{"formula": "LiCoPO4", "sg": "R-3", "xc": "HSE06", "theoretical VBM–CBM gap [eV]": 4.57, "measured": "LiCoPO4 (Pnma): optical gap 4.6 eV (powder, main absorption edge in diffuse reflectance)"}
{"formula": "In₂SeS", "sg": "#164", "case": "under biaxial strain of +1% in the (0001) plane, other dimensions fixed", "xc": "HSE06@PBE", "theoretical VBM–CBM gap [eV]": 1.11}
{"formula": "ZrCl₄", "sg": "#13", "xc": "LDA", "theoretical VBM–CBM gap [eV]": 3.44}
{"formula": "Si2N2O", "sg": "Cmc21", "case": "at 15 GPa", "xc": "GW (G0W0@PBE)", "theoretical VBM–CBM gap [eV]": 7.71}
{"formula": "Sr₂HfZrO₆", "sg": "#123", "case": "at 6 GPa", "xc": "vdW-DF-cx", "theoretical VBM–CBM gap [eV]": 3.63}
{"formula": "CsYTi2O6", "sg": "P4/mmm", "case": "at 5 GPa", "xc": "LDA", "theoretical VBM–CBM gap [eV]": 1.37}
{"formula": "Li₂CdSnPb₂", "sg": "#160", "xc": "PBEsol", "theoretical VBM–CBM gap [eV]": 0.00}
{"formula": "cubic perovskite SrTiO₃", "case": "+1.5% [111] uniaxial strain, lateral dimensions fixed", "xc": "SCAN", "theoretical VBM–CBM gap [eV]": 2.35, "measured": "unstrained SrTiO3 (Pm-3m): band gap 3.2 eV (bulk)"}